Calculations on SrCa5Se6 [C2/m] with DFT-r2SCAN yield a calculated band gap of 2.55 eV.

With WC, we obtain for CrO₆Sr₂Ta [P4/mbm] (non-spin-polarized) a calculated band gap of 0.00 eV.

With DFT-r2SCAN, we obtain for CuNpOSb [P4/nmm] (+5.4% [110]/[001] shear strain) a calculated band gap of 0.00 eV.

With DFT-HSE06, we obtain for Fe5Al2Si [Fmmm] a calculated band gap of 0.00 eV.

With r2SCAN+D3(BJ), we obtain for ordered Zr₀.₅Ti₀.₅SeTe [P3m1] a calculated band gap of 0.00 eV.

Calculations on AlMo₈ [I4/mmm] with DFT-HSE06 yield a calculated band gap of 0.00 eV.

Calculations on ordered In₀.₅Ga₀.₅Sb [P-4m2] with WC yield a calculated band gap of 0.00 eV. In experiments on In0.5Ga0.5Sb (alloy, F-43m), the band gap is 0.43 eV.

With WC, we obtain for AgCu₂Ru [P2/m] a calculated band gap of 0.00 eV.

Calculations on GePd₄ [P4/nbm] with DFT-PBEsol yield a calculated band gap of 0.00 eV.

Calculations on Fe₄Ni₂PdPt [Cmmm] (P = 2.5 GPa) with HSE03 yield a calculated band gap of 0.00 eV.

With DFT-r2SCAN, we obtain for δ-O₅PV a calculated band gap of 2.12 eV.

Calculations on CSi₃ [P-4m2] with DFT-HSE06 yield a calculated band gap of 0.63 eV.

Calculations on Ag₆CuNi₃Ru₆ [Fmm2] (+6.75% [001]/[100] shear strain) with DFT-HSE06 yield a calculated band gap of 0.00 eV.

With BLYP, we obtain for Cu₂MgN₄W [I-42m] (ε_[100] = -1.5%, uniaxial) a calculated band gap of 0.00 eV.

With DFT (LDA), we obtain for NiRu₂Sn₃ [Cmmm] a calculated band gap of 0.00 eV.

Calculations on KSrAs [P4/nmm] (on the lattice of KSrSb) with DFT-HSE06 yield a calculated band gap of 1.08 eV.

Calculations on IrRh₄ [I4/m] with optB88-vdW yield a calculated band gap of 0.00 eV.

Calculations on Mo₂NbSi₂V₃ [Pmm2] (ε_[010] = +1%, uniaxial) with DFT-PBEsol yield a calculated band gap of 0.00 eV.

With DFT-HSE06, we obtain for Br₄HgPbTl₂ [C2/m] (biaxial ε∥ = -1.5%, (100) plane) a calculated band gap of 2.34 eV.

With DFT-HSE06, we obtain for Cu₅InZn₄ [P4/mmm] (ε_[110] = +1.6%, uniaxial) a calculated band gap of 0.00 eV.

With DFT-r2SCAN, we obtain for AsGa₃P₂ [Immm] a calculated band gap of 0.00 eV.

Calculations on Ca2RuCoSn4 [Amm2] (+1.5% biaxial strain in the (001) plane, other dimensions held) with DFT-HSE06 yield a calculated band gap of 0.00 eV.

With HSE06+D3(BJ), we obtain for Hf2TaSe4Te2 [C2/m] a calculated band gap of 0.00 eV.

Calculations on Ba2NiPtRu2Ge4 [P-4m2] (+2.25% biaxial strain in the (001) plane) with DFT-HSE06 yield a calculated band gap of 0.00 eV.

Calculations on Ba₅Bi₂OSe [P4/mmm] with DFT-HSE06 yield a calculated band gap of 1.05 eV.

Calculations on O₅RaRhSr₂ [Immm] (cell parameters taken from BaSr₂RhO₅) with DFT-PBEsol yield a calculated band gap of 0.00 eV.

With SOGGA, we obtain for Ag₂GeS₃ [Cmc2₁] a calculated band gap of 0.47 eV. In the lab, it shows a band gap of 1.98 eV (optical absorption edge).

Calculations on RuAgF6 [P-31c] with DFT-HSE06 yield a calculated band gap of 2.73 eV.

Calculations on AuCu₇Pt [Imm2] with SCAN+rVV10 yield a calculated band gap of 0.00 eV.

Calculations on C₁₀H₆N₂O₄ [P-1] (P = 4.5 GPa) with DD-RSH-CAM yield a calculated band gap of 3.43 eV.

Calculations on Al₄AsN₂P [Pmm2] with HSE06+D3(BJ) yield a calculated band gap of 0.51 eV.

Calculations on AlCd₃Ni₄ [I4/mmm] (cell parameters taken from Pd₄Cd₃Al) with DFT-r2SCAN yield a calculated band gap of 0.00 eV.